At the optB88-vdW level, Co2Ga2Se5 (P-3m1) (P = 4.5 GPa) shows a net magnetic moment μ of 0.22 Bohr magnetons per atom.
At the QSGW level, CaAl2ZrO6 (R32) shows a calculated min. direct gap of 6.778 eV.
According to DFT (r2SCAN), RhIn3 (P42/mnm) (+0.75% biaxial strain in the (110) plane) has a V/N of 22.5 Å³ per atom.
According to DFT (r2SCAN), Sc2CoAlO6 (R3) has a V/N of 9.8 Å³ per atom.
According to DFT (PBEsol), WZn6 (Fm-3m) has a density of electronic states g(E) within roughly 0.2 eV on either side of the Fermi level of 0.564 states/eV per atom, a G_VRH of 55.77 GPa, an isotropic Young's modulus in the Voigt–Reuss–Hill (VRH) scheme of 144.3 GPa, an elastic modulus C11 of 159.3 GPa, an elastic modulus C12 of 95.38 GPa and an elastic modulus C44 of 80.97 GPa.
According to EAM (force field), WCuNi6 (P4/mmm) has an elastic modulus C44 of 126.6 GPa, a ν (Hill average) of 0.359, a polycrystalline longitudinal elastic wave velocity v_l of 4.894 km s⁻¹, an aggregate shear-wave velocity V_S of 2.292 km s⁻¹ and a θ_D from the mean sound velocity of 341.3 K.
At the DFT (r2SCAN) level, NiInSn (R3m) shows a theoretical density of 8.005 g/cc, an average nearest-neighbor distance ⟨d_NN⟩ of 2.609 Å, an a-axis lattice constant of 3.361 Å, a length of lattice vector c of 18.59 Å and a ⟨d⟩ from the Ni site to its 12 NNs of 2.992 Å.
According to r²SCAN+rVV10, C7H5Br2NO2 (P-1) (uniaxial strain ε = +1% along [010]) (remark: doubtful) has a conduction-band effective mass of 5.49 m0.
According to BLYP, hexagonal La2O3 (uniaxially strained by +2% along [11-20], zero transverse strain) (remark: doubtful) has a conduction-band effective mass of 1.43 m0.
According to HISS, Hf4VC2N3 (I4mm) has a calculated energy gap of 0.00 eV.
At the DFT (PBEsol) level, La2Ir3CuGa4 (P-4m2) (-1% (110) biaxial strain) shows a density of electronic states g(E) within roughly 0.2 eV on either side of the Fermi level of 0.712 states/eV per atom and a ⟨σ_∥⟩ (tension positive) of -0.698 GPa.
According to DFT (r2SCAN), In2Bi3Sb (P-6m2) (uniaxial strain ε = -3% along [0001]) (remark: doubtful: the k-mesh, or the interpolation on it, may be too coarse) has a V/N of 29.9 Å³ per atom.
According to DFT (PBEsol), Sn6SiGe3 (Imm2) (P = 0.5 GPa) has a V/N of 29.2 Å³ per atom.
According to DFT (r2SCAN), TiAlMo5 (Fmm2) has a theoretical density of 8.443 g/cc, an average nearest-neighbor distance ⟨d_NN⟩ of 2.698 Å, a length of lattice vector c of 30.73 Å and a ⟨d⟩ from the Al site to its 8 NNs of 2.708 Å.
According to rVV10, C3H7NO2 (P-1) (P = 1 GPa) (remark: doubtful: it relaxed to a cell whose proportions differ from the given one's by over 8%) has a calculated min. direct gap of 5.641 eV.
According to DFT (PBEsol), VAu5Ag2 (I4/mmm) has a bulk modulus K of 154 GPa.
At the BEEF-vdW level, InGaBi2 (P3m1) shows a density of electronic states g(E) within roughly 0.2 eV on either side of the Fermi level of 0.113 states/eV per atom.
According to TASK, GeHfO3 (Pm-3m) has a calculated energy gap of 2.27 eV.
According to DFT (r2SCAN), alpha-MoB (uniaxially strained by +3% along [001], zero transverse strain) has a density of electronic states g(E) within roughly 0.2 eV on either side of the Fermi level of 0.334 states/eV per atom, a ΔE vs. the undeformed cell of 15.49 meV per atom and a uniaxial stress σ (positive in tension) of 15.37 GPa.
At the DFT (r2SCAN) level, Sc2MnNi2 (Immm) (remark: not the ground state) shows a reflectance at 589 nm of 51.23 %, a refractive index n (λ = 589 nm) of 3.033, an imaginary part of the refractive index at 589 nm of 2.935, a refractive index n (λ = 193 nm) of 0.990 and an imaginary part of the refractive index at 193 nm of 1.876.
At the DFT (PBEsol) level, InCdTiCl6 (P312) (remark: without LO-TO splitting) shows a maximum zone-center phonon frequency (no LO-TO splitting) of 295 1/cm.
At the DFT (PBEsol) level, TaC (P-62m) (-1% (10-10) biaxial strain) shows a V/N of 11.9 Å³ per atom. Experiment gives unstrained TaC (Fm-3m) a volume of 11.04 Å³/atom (diffraction).
According to SCAN, LiAl2TaO6 (R-3) has a direction-averaged hole mass m_h (harmonic mean) of 1.887 m0.
According to DFT (r2SCAN), CsUZrTe5 (Pmma) has a density of electronic states g(E) within roughly 0.4 eV on either side of the Fermi level of 0.528 states/eV per atom, a spin polarization near the Fermi level of 49.57 % and a maximum site-projected spin moment of 2.282 Bohr magnetons.